formula	symmetry	system	experiment	theory	remark	result
VCo3	P63/mmc	-	-	rev-vdW-DF2	-	spin moment of V 0.00 μB; spin moment of Co 0.00 μB
AgPd(IO3)3	P-1	-	-	r2SCAN meta-GGA	-	lattice constant a 7.385 Å; lattice constant b 8.078 Å; lattice constant c 8.519 Å; cell angle α 63.18 degrees; cell angle β 76.70 degrees; cell angle γ 82.74 degrees
RbPSe6	Pca2_1, No. 29	-	volume 28.92 Å³/atom (293 K, diffraction)	BEEF-vdW	-	volume 33 Å³/atom
Fe2As	P4/nmm, No. 129	-	volume 13.10 Å³/atom (diffraction)	r²SCAN+D3	-	volume 14 Å³/atom
SnCdTl2Se4	I-42m, No. 121	-	-	SCAN	-	energy of formation -0.5 eV/atom
GaHfPd2	Fm-3m, No. 225	-	-	revTPSS	-	volume 16 Å³/atom
delafossite InCuO2	-	-	volume 13.60 Å³/atom (diffraction)	vdW-DF2	-	volume 15 Å³/atom
hcp Os	-	-	longitudinal speed of sound 5750 m/s, or 5.75 km/s (polycrystal, 293 K), Debye temperature 500 K (compiled low-temperature limit)	r2SCAN meta-GGA	-	longitudinal speed of sound 5.98 km/s; Debye temperature 483 K
pyrite-type PtSb2	-	-	Debye temperature 325 K (single crystal, 300 K, calorimetric, approximate, heat capacity)	HSE06+D3	-	Debye temperature 320 K
D022 Pt3V	-	-	a = 3.86 Å (TiAl3 type (DO22))	DFT-LDA	-	lattice constant a 3.818 Å; lattice constant c 7.743 Å
kamiokite (Mo3Fe2O8)	-	-	-	r2SCAN meta-GGA	-	energy of formation -1.9 eV/atom
Nb5Si3	I4/mcm, No. 140	-	a = 10.08, c = 5.077 Å (β (T1))	RPBE	-	lattice constant a 6.632 Å; lattice constant c 11.982 Å
K2CdC4N4	Fd-3m, No. 227	-	-	optB88-vdW	-	calculated band gap 6.0 eV
chalcocyanite (CuSO4)	-	-	ordered moment 0.8 μB (CuSO4 type, for Cu, neutron diffraction)	rev-vdW-DF2	-	spin moment of Cu 0.56 μB
Tl2Te3	Cc, No. 9	-	Tl2Te3 (C2/c): band gap 0.7 eV (single crystal, conductivity and Hall effect)	revPBE	-	calculated band gap 0.6 eV
FeSi-type MnSi	-	-	volume 11.82 Å³/atom (diffraction)	DFT (PBE)	-	volume 12 Å³/atom
α-Al2O3	-	r2SCAN-optimized structure	electronic permittivity 3.1 (single crystal, 300 K)	r²SCAN with independent particles and r²SCAN's gap	-	electronic permittivity 3.04
hcp Lu	-	-	volume 29.69 Å³/atom (diffraction)	r²SCAN+D4	-	volume 29 Å³/atom
Na2SO3	P-3, No. 147	-	formation enthalpy -1100.8 kJ/mol (298 K)	LAK	-	energy of formation -1.9 eV/atom
BiAgCs2Br6 double perovskite	-	-	highest zone-centre phonon 177.3 cm⁻¹ (single crystal, multi-wavelength Raman spectroscopy)	optB88-vdW	without LO-TO splitting	top optical phonon 174 cm-1
BaMn2P2	I4/mmm	-	-	B3LYP	in its own antiferromagnetic order	net moment 0.0 μB/atom
1T-SnSe2	P-3m1	-	volume 25.64 Å³/atom (diffraction)	HSE06 hybrid DFT	-	volume 29 Å³/atom
gamma-CuI	-	-	formation enthalpy -67.9 kJ/mol (298.15 K)	r²SCANh	-	energy of formation -0.3 eV/atom
AlB2-type NbB2	-	-	formation enthalpy -198 kJ/mol (298 K, calorimetry)	rVV10	-	energy of formation -0.7 eV/atom